{"formula": "B3 magnesium monosulfide", "xc": "DFT (PBE)", "volume [Å³ per atom]": 23.1, "experiment": "MgS (Fm-3m): volume 17.61 Å³/atom (diffraction)"}
{"formula": "InGaN2", "sg": "#156", "case": "12% unlike-species pairs, P3m1 ordering", "xc": "DFT (PBE)", "remark": "doubtful: it includes the strain energy of another functional's geometry", "energy relative to the P3m1 order with 25% unlike pairs [meV/atom]": -0.018}
{"formula": "KSbSTe", "sg": "#25", "xc": "rVV10", "density [g/cm³]": 4.196, "mean distance to the nearest neighbour [Å]": 2.939, "lattice constant a [Å]": 4.311, "lattice constant b [Å]": 6.140, "lattice constant c [Å]": 14.38, "mean distance from the K site to its first shell of neighbours [Å]": 3.090}
{"formula": "GeSb2S4", "sg": "#160", "xc": "PBE0", "remark": "doubtful: the step to a band edge, which was taken from another method's bands, may not hold here", "computed band gap [eV]": 0.61}
{"formula": "PbSiGe2", "sg": "#156", "xc": "DFT (PBE)", "lattice constant a [Å]": 4.220, "lattice constant c [Å]": 21.22, "density [g/cm³]": 5.793, "mean distance to the nearest neighbour [Å]": 2.551, "shortest distance from Ge to its first shell of neighbours [Å]": 2.415, "longest distance from Ge to its first shell of neighbours [Å]": 2.795}
{"formula": "GaAlNSb", "sg": "#25", "xc": "DFT (PBEsol)", "bulk modulus [GPa]": 79}
{"formula": "AlBN2", "sg": "#38", "case": "pressurized to 3 GPa", "xc": "rev-vdW-DF2", "remark": "doubtful", "lattice constant a [Å]": 5.260}
{"formula": "Mg4STe3", "sg": "#115", "case": "+1.5% biaxial (001) strain at constant perpendicular cell length", "xc": "optB88-vdW", "energy relative to the unstrained cell [meV/atom]": 3.841, "mean in-plane stress, positive in tension [GPa]": 1.267}
{"formula": "hcp elemental chromium", "sg": "#194", "xc": "r2SCAN meta-GGA", "volume [Å³ per atom]": 11.6, "experiment": "Cr (Im-3m): volume 11.99 Å³/atom (diffraction)"}
{"formula": "WSSe", "sg": "#164", "xc": "PBE+D3(BJ)", "elastic constant C33 [GPa]": 66.75, "elastic constant C44 [GPa]": 21.65, "Poisson's ratio (Hill average)": 0.197}
{"formula": "BiSb3SeTe5", "sg": "#160", "case": "uniaxial [1-100] strain of +3%", "xc": "PBEsol0", "remark": "doubtful: the step to a band edge, which was taken from another method's bands, may not hold here", "computed band gap [eV]": 0.54}
{"formula": "SbScSe2Te", "sg": "#160", "xc": "PBE+D3(BJ)", "volume [Å³ per atom]": 26.2}
{"formula": "Zn4SiS6", "sg": "#9", "xc": "SevenNet-l3i5 (machine-learned potential)", "energy of formation [eV per atom]": -0.71}
{"formula": "La3Ti2N3O4", "sg": "#119", "case": "uniaxial [001] strain of -1.5%", "xc": "DFT (PBE)", "hole mass (harmonic mean over directions) [m_e]": 0.541}
{"formula": "Si2GeP4", "sg": "#11", "xc": "DFT (PBE)", "energy of formation [eV per atom]": 0.15}
{"formula": "4H-SnS2", "sg": "P63mc", "xc": "PBE+D3(BJ)", "mean electron mass [electron masses]": 0.36}
{"formula": "graphite (carbon)", "sg": "#194", "case": "(0001)-plane biaxial strain: +1%", "xc": "GFN1-xTB (tight binding)", "computed band gap [eV]": 0.00, "experiment": "unstrained C (graphite, P63/mmc): band gap 0.0 eV (0 K)"}
{"formula": "TaN (tantalum(III) nitride)", "sg": "#194", "case": "(11-20)-plane biaxial strain: -1%", "xc": "DFT-LDA", "density of states within about 0.2 eV of the Fermi level [states/eV per atom]": 0.169, "mean Fermi velocity [10⁵ m/s]": 4.346}
{"formula": "TiS3 (titanium trisulphide)", "sg": "#11", "case": "+1.5% biaxial (001) strain at constant perpendicular cell length", "xc": "PBE+D3(BJ)", "computed band gap [eV]": 0.31, "experiment": "unstrained TiS3 (P21/m): band gap 1.3 eV"}
{"formula": "Lu2VCrO6", "sg": "P4/mmm", "xc": "DFT (PBE)", "energy of formation [eV per atom]": -2.50}
{"formula": "CoGeH3", "sg": "#63", "xc": "rev-vdW-DF2", "density [g/cm³]": 4.977, "mean distance to the nearest neighbour [Å]": 1.434, "lattice constant a [Å]": 3.146, "lattice constant b [Å]": 12.82, "lattice constant c [Å]": 4.451, "mean distance from the Ge site to its 3 nearest neighbours [Å]": 2.227}
{"formula": "TaW2Mo2C5", "sg": "P3m1", "case": "P3m1 order with 20% unlike pairs", "xc": "DFT-LDA", "computed band gap [eV]": 0.00}
{"formula": "Cu2InScO4", "sg": "#164", "xc": "HSE06 hybrid DFT", "computed band gap [eV]": 1.99}
{"formula": "GeSi3O8", "sg": "#5", "case": "(001)-plane biaxial strain: -2.25%", "xc": "DFT (PBE)", "hole mass (harmonic mean over directions) [m_e]": 2.442, "energy relative to the unstrained cell [meV/atom]": 3.535, "mean in-plane stress, positive in tension [GPa]": -1.318}